Computed values

| Crystal | Symmetry | Case | measured | Method | Remark | Result |
|---|---|---|---|---|---|---|
| LaLuV₂O₈ | I-4m2 | 1/1 superlattice | - | PET-MAD-S 1.6 (machine-learned potential) | - | Voigt–Reuss–Hill shear modulus 39.26 GPa; E_VRH 105.9 GPa; frequency of the highest optical mode at Γ in the computed cell 865.1 1/cm; ν_VRH 0.349; polycrystalline longitudinal sound velocity 5.599 km/s; speed of sound (shear waves, polycrystal) 2.698 km/s |
| CdHgSe₂ | P-4m2 | 1/1 superlattice | - | DFT-r2SCAN | - | theoretical density 6.674 g/cm3; average nearest-neighbour interatomic distance 2.664 Å; lattice parameter a 4.366 Å; unit cell dimension c 6.147 Å; mean separation ⟨d⟩ between cadmium and its 4 closest neighbors 2.659 Å; mean separation ⟨d⟩ between mercury and its 4 closest neighbors 2.681 Å |
| Pd2Pt2SiGe | P3m1 | 2 + 2 superlattice | - | DFT-PBEsol | - | V/N 15.2 Å3/atom |
| MgZnO₂ | P4/mmm | 1/1 superlattice | Mg0.5Zn0.5O (alloy): band gap = 4.5 eV (film) | DFT-PBEsol | - | calculated band-gap energy 1.58 eV |
| HfTaSi | Ima2 | - | - | DFT-HSE06 | - | mean density of states in a window of roughly ±0.4 eV centred on EF 0.412 states/eV per atom |
| CoPdB2 | Pmc21 | 1 + 1 superlattice | - | DFT-PBEsol | - | K0 261 GPa |
| SrCaAg₂AsP | P-3m1 | 2/2 superlattice | - | DFT-HSE06 | - | calculated band-gap energy 0.59 eV |
| Hf3Au | P4/mmm | - | - | WC | - | mean density of states in a window of roughly ±0.4 eV centred on EF 0.855 states/eV per atom |
| Ba2La4FeCo | R3m | 1 + 1 superlattice | - | DFT-HSE06 | - | calculated band-gap energy 0.00 eV |
| Hf₃Zr₃Ge₂N | P-31m | 2/2 superlattice | - | HLE17 | - | mean density of states in a window of roughly ±0.4 eV centred on EF 0.829 states/eV per atom |
| In2O | - | sheet, two layers, turned 180°, In over In | - | r²SCAN+D4 | - | calculated band-gap energy 0.00 eV |
| PtPdFe₃ | I4mm | - | - | DFT-PBEsol | - | mean density of states in a window of roughly ±0.4 eV centred on EF 0.954 states/eV per atom; spin polarisation near the Fermi level -13.25 %; largest single-site spin moment (m_max) 2.828 μ_B |
| ZrTiTa₂V₄Ge₄ | Pmm2 | 1/1 superlattice | - | DFT-PBEsol | - | mean density of states in a window of roughly ±0.4 eV centred on EF 0.525 states/eV per atom |
| Cs₂MoI₆ | P-3m1 | - | - | MS-PBEl | - | mean density of states in a window of roughly ±0.4 eV centred on EF 0.509 states/eV per atom; spin polarisation near the Fermi level 72.64 %; largest single-site spin moment (m_max) 1.911 μ_B |
| Y2H2ClI3 | P3m1 | - | - | rVV10 | - | V/N 25.0 Å3/atom |
| WCo₄Cu | F-43m | - | - | PET-OMat-S (machine-learned potential) | - | V/N 11.6 Å3/atom |
| tantalum diselenide | R-3m | - | - | r²SCAN+rVV10 | doubtful: it includes the strain energy of another functional's geometry | formation energy -0.90 eV atom⁻¹ |
| Cd2Ga2O5 | R3m | - | - | DFT-PBEsol | - | V/N 12.6 Å3/atom |
| Pt₂Al₃ | P-3m1 | - | - | DFT-HSE06 | - | mean density of states in a window of roughly ±0.4 eV centred on EF 0.153 states/eV per atom |
| CdZn₂BiSb | P3m1 | 1/1 superlattice | - | SevenNet-0 (machine-learned potential) | - | V/N 25.9 Å3/atom |
| Heusler MnCo₂Ge | - | - | - | DFT (LDA) | - | V/N 10.9 Å3/atom |
| AlB2-type niobium diboride | - | - | formation enthalpy = -180 kJ/mol (give or take 0.016, one of five measurements, from −0.60 to −0.85 eV, at 298 K) | DFT-r2SCAN | - | formation energy -0.76 eV atom⁻¹ |
| SrGa₃Al | I4mm | - | - | MACE-MPA-0 (machine-learned potential) | - | Voigt–Reuss–Hill shear modulus 19.73 GPa; E_VRH 51.23 GPa; elastic tensor component C11 61.83 GPa; elastic tensor component C12 26.48 GPa; elastic tensor component C13 33.73 GPa; elastic tensor component C33 73.02 GPa |
| Y₂CuAgO₄ | P-3m1 | 2/2 superlattice | - | DFT-HSE06 | - | theoretical density 5.391 g/cm3; average nearest-neighbour interatomic distance 2.026 Å; lattice parameter a 3.513 Å; unit cell dimension c 23.82 Å; mean separation ⟨d⟩ between copper and its 2 closest neighbors 1.825 Å; mean separation ⟨d⟩ between silver and its 2 closest neighbors 2.060 Å |